- hcp Cu: r2SCAN meta-GGA volume 11 Å³ per atom; vs lab value: Cu (Fm-3m): volume = 11.81 Å³/atom (diffraction)
- CSnO4 in No. 5: mBJ calculated band gap 2.8 eV
- Cs2Zn3N2Se in No. 191: DFT (PBE) lattice constant a 6.325 Å, lattice constant c 7.128 Å, density 3.826 g/cm³, mean distance to the nearest neighbour 2.489 Å, shortest distance from N to its first shell of neighbours 1.826 Å, longest distance from N to its first shell of neighbours 1.826 Å
- Li3Cu4NbO8 in No. 12, -1.2% uniaxial strain along [001]: DFT (PBEsol) volume 10 Å³ per atom